Simulation summary

| Crystal | Space group | System | Functional | Volume [Å³/atom] | experiment |
|---|---|---|---|---|---|
| Sc$_3$AuZn$_3$Si$_2$ | P-62m | - | PBEsol | 16.6 | - |
| MgNa$_2$SnS$_4$ | I-4 | - | r2SCAN | 25.6 | - |
| BaSn$_3$Pd | I4mm | - | r2SCAN | 27.3 | - |
| ordered Ga$_{0.5}$Al$_{0.5}$As | R3m | - | r2SCAN+rVV10+SOC | 22.6 | - |
| palladium monotelluride | Cmcm | - | r2SCAN | 23.2 | PdTe (P63/mmc): volume 21.17 Å³/atom (diffraction) |
| HfZrPd$_3$Ag | Imm2 | - | PBEsol | 17.0 | - |
| TaMn4Ru | F-43m | -2% biaxial strain in the (111) plane | MACE-MPA-0 (machine-learned potential) | 12.2 | - |
| Cs$_2$SbO$_3$F | I4mm | - | r2SCAN | 18.4 | - |
| Pb$_4$ZnS$_5$ | R-3m | - | r2SCAN | 24.3 | - |
| ZnO | F-43m | - | vdW-DF2 | 13.0 | ZnO (P63mc): volume 11.90 Å³/atom (293 K, diffraction) |
| Nb$_2$Ag | P4/nmm | - | r2SCAN+SOC | 17.8 | - |
| double perovskite MgLa$_2$GeO$_6$ | - | +3% uniaxial strain along [11-20] | PBEsol | 11.8 | - |